DFT results

| Formula | Space group | Method | Result | experiment |
|---|---|---|---|---|
| CaY2O4 | Fd-3m | HSE | calculated density 4.249 g/cc; nearest-neighbor distance averaged over all atoms 2.280 Å; a 9.588 Å; average distance d_avg from Ca to the 4 nearest atoms 2.295 Å | - |
| Hf2TiGe2 | P4/mbm | r²SCAN | calculated density 10.21 g/cc; nearest-neighbor distance averaged over all atoms 2.648 Å; a 6.911 Å; lattice constant c 3.748 Å; average distance d_avg from Ge to the 9 nearest atoms 2.740 Å | - |
| ScGe2TaO8 | I-4m2 | GGA-PBEsol | calculated density 6.177 g/cc; nearest-neighbor distance averaged over all atoms 1.803 Å; a 6.575 Å; lattice constant c 6.208 Å | - |
| Zr2Nb2Ta4Si3Ge | I4mm | r²SCAN | calculated density 9.874 g/cc; nearest-neighbor distance averaged over all atoms 2.705 Å; a 5.347 Å; lattice constant c 14.70 Å; average distance d_avg from Ge to the 9 nearest atoms 2.762 Å; average distance d_avg from Si to the 9 nearest atoms 2.735 Å | - |
| Au3TaSe3S | R3m | HSE | calculated density 7.723 g/cc; nearest-neighbor distance averaged over all atoms 2.448 Å; a 8.499 Å; lattice constant c 10.73 Å; average distance d_avg from Se to the 4 nearest atoms 2.572 Å; average distance d_avg from S to the 4 nearest atoms 2.453 Å | - |
| Nb2Sn3Pb | Fdd2 | r²SCAN | calculated density 9.028 g/cc; nearest-neighbor distance averaged over all atoms 2.911 Å; a 5.689 Å; b-axis lattice constant 19.50 Å; lattice constant c 9.937 Å; average distance d_avg from Sn to the 15 nearest atoms 3.402 Å | - |
| PbSn3SeS3 | Cm | r²SCAN+rVV10 | calculated density 6.059 g/cc; nearest-neighbor distance averaged over all atoms 2.646 Å; a 12.48 Å; b-axis lattice constant 8.270 Å; lattice constant c 8.433 Å; lattice parameter β (conventional cell) 111.6 deg | - |
| Y4P3Bi | Pm-3m | r²SCAN | calculated density 5.424 g/cc; nearest-neighbor distance averaged over all atoms 2.930 Å; a 5.861 Å; average distance d_avg from P to the 6 nearest atoms 2.930 Å | - |
| TlAg3Al2F10 | Pmm2 | rev-vdW-DF2 | calculated density 5.081 g/cc; nearest-neighbor distance averaged over all atoms 1.955 Å; a 6.356 Å; b-axis lattice constant 6.492 Å; lattice constant c 6.114 Å; average distance d_avg from Tl to the 4 nearest atoms 2.745 Å | - |
| Co2Ni3Pd3 | P2/m | GGA-PBEsol | calculated density 10.52 g/cc; nearest-neighbor distance averaged over all atoms 2.514 Å; a 4.396 Å; b-axis lattice constant 2.616 Å; lattice constant c 8.607 Å; lattice parameter β (conventional cell) 102.2 deg | - |
| ZrTi2PdNi3P4 | Pm | r²SCAN | calculated density 6.319 g/cc; nearest-neighbor distance averaged over all atoms 2.334 Å; a 6.182 Å; b-axis lattice constant 3.640 Å; lattice constant c 6.930 Å; lattice parameter β (conventional cell) 91.11 deg | - |
| HfTaPt2Si2 | Pmn21 | r²SCAN | calculated density 14.40 g/cc; nearest-neighbor distance averaged over all atoms 2.514 Å; a 3.844 Å; b-axis lattice constant 6.491 Å; lattice constant c 7.447 Å; average distance d_avg from Hf to the 15 nearest atoms 3.002 Å | - |
| Ba2Se3S | P1 | GGA-PBEsol | calculated density 4.844 g/cc; nearest-neighbor distance averaged over all atoms 2.636 Å; a 4.827 Å; b-axis lattice constant 5.298 Å; lattice constant c 8.495 Å; avg. NN distance (S) 2.281 Å | - |
| CoPt3Al4 | Im-3m | r²SCAN | calculated density 11.28 g/cc; nearest-neighbor distance averaged over all atoms 2.620 Å; a 6.050 Å; average distance d_avg from Co to the 8 nearest atoms 2.620 Å; average distance d_avg from Pt to the 8 nearest atoms 2.620 Å | - |
| A15 Ta3Au | Pm-3n | r²SCAN | calculated density 17.37 g/cc; nearest-neighbor distance averaged over all atoms 2.682 Å; a 5.210 Å; average distance d_avg from Ta to the 14 nearest atoms 3.028 Å | a = 5.22 Å (diffraction) |
| LaScPd5PtSi | Cm | r²SCAN | calculated density 9.839 g/cc; nearest-neighbor distance averaged over all atoms 2.495 Å; a 9.766 Å; b-axis lattice constant 5.741 Å; lattice constant c 6.486 Å; lattice parameter β (conventional cell) 119.3 deg | - |
| Si5Ge3SnC | Cm | r²SCAN | calculated density 4.090 g/cc; nearest-neighbor distance averaged over all atoms 2.241 Å; a 12.62 Å; b-axis lattice constant 3.839 Å; lattice constant c 9.367 Å; lattice parameter β (conventional cell) 119.0 deg | - |
| CuFeCoSn2 | Pmma | GGA-PBEsol | calculated density 9.182 g/cc; nearest-neighbor distance averaged over all atoms 2.539 Å; a 5.167 Å; b-axis lattice constant 4.059 Å; lattice constant c 7.169 Å; average distance d_avg from Sn to the 6 nearest atoms 2.583 Å | - |
| Y4Ag4Se3STe4 | Pm | HSE | calculated density 6.044 g/cc; nearest-neighbor distance averaged over all atoms 2.808 Å; a 7.973 Å; b-axis lattice constant 4.591 Å; lattice constant c 12.05 Å; lattice parameter β (conventional cell) 102.8 deg | - |
| LaSbO2Te | I4mm | GGA-PBEsol | calculated density 7.141 g/cc; nearest-neighbor distance averaged over all atoms 2.489 Å; average distance d_avg from Sb to the 4 nearest atoms 2.232 Å | - |
| Mg3Pd5AuZn3 | Imm2 | GGA-PBEsol | calculated density 9.369 g/cc; nearest-neighbor distance averaged over all atoms 2.675 Å; a 4.085 Å; b-axis lattice constant 12.19 Å; lattice constant c 7.106 Å; average distance d_avg from Pd to the 12 nearest atoms 2.758 Å | - |
| In3GaTe3Se | Pm | r²SCAN+D3(BJ) | calculated density 5.500 g/cc; nearest-neighbor distance averaged over all atoms 2.702 Å; a 7.230 Å; b-axis lattice constant 4.185 Å; lattice constant c 17.65 Å; lattice parameter β (conventional cell) 98.00 deg | - |
| Y8FeSb3Se4 | R-3m | r²SCAN | calculated density 5.706 g/cc; nearest-neighbor distance averaged over all atoms 2.884 Å; a 8.382 Å; lattice constant c 20.78 Å; average distance d_avg from Se to the 6 nearest atoms 3.008 Å | - |
| Y8C2Se3S | C2/m | r²SCAN | calculated density 4.888 g/cc; nearest-neighbor distance averaged over all atoms 2.594 Å; a 13.57 Å; b-axis lattice constant 7.705 Å; lattice constant c 7.951 Å; lattice parameter β (conventional cell) 124.9 deg | - |
| Ca4Cu3AgTe4F4 | I-42m | r²SCAN | calculated density 5.588 g/cc; nearest-neighbor distance averaged over all atoms 2.525 Å; a 5.795 Å; lattice constant c 18.50 Å; average distance d_avg from Cu to the 8 nearest atoms 2.793 Å; average distance d_avg from Ag to the 8 nearest atoms 2.837 Å | - |
| NiPdAl2Pb2 | P-4m2 | r²SCAN | calculated density 8.848 g/cc; nearest-neighbor distance averaged over all atoms 2.646 Å; average distance d_avg from Ni to the 8 nearest atoms 2.646 Å; average distance d_avg from Pd to the 8 nearest atoms 2.721 Å | - |
| Y9Al3SO2 | P-3m1 | r²SCAN | calculated density 4.584 g/cc; nearest-neighbor distance averaged over all atoms 2.590 Å; a 6.859 Å; lattice constant c 8.403 Å; average distance d_avg from O to the 6 nearest atoms 2.365 Å; average distance d_avg from S to the 6 nearest atoms 2.548 Å | - |
| Pd5SnTeSe | Cmmm | r²SCAN+D3(BJ) | calculated density 9.419 g/cc; nearest-neighbor distance averaged over all atoms 2.597 Å; a 5.653 Å; b-axis lattice constant 18.96 Å; lattice constant c 5.640 Å; average distance d_avg from Te to the 4 nearest atoms 2.638 Å | - |
| CaPbSn2TeS3 | C2/m | r²SCAN | calculated density 5.373 g/cc; nearest-neighbor distance averaged over all atoms 2.991 Å; a 14.74 Å; b-axis lattice constant 8.543 Å; lattice constant c 8.514 Å; lattice parameter β (conventional cell) 125.2 deg | - |
| Zn4Se5O3 | P-43m | r²SCAN | calculated density 5.762 g/cc; nearest-neighbor distance averaged over all atoms 2.476 Å; a 5.877 Å; average distance d_avg from O to the 4 nearest atoms 2.481 Å; average distance d_avg from Se to the 4 nearest atoms 2.593 Å | - |
| HfTi2TaS2Te5Se | Pm | r²SCAN+D3(BJ) | calculated density 6.627 g/cc; nearest-neighbor distance averaged over all atoms 2.603 Å; a 9.013 Å; b-axis lattice constant 3.642 Å; lattice constant c 9.442 Å; lattice parameter β (conventional cell) 92.07 deg | - |
| LuNiIn | P-62m | r²SCAN | calculated density 10.12 g/cc; nearest-neighbor distance averaged over all atoms 2.748 Å; a 7.349 Å; lattice constant c 3.667 Å; average distance d_avg from Lu to the 11 nearest atoms 3.044 Å | - |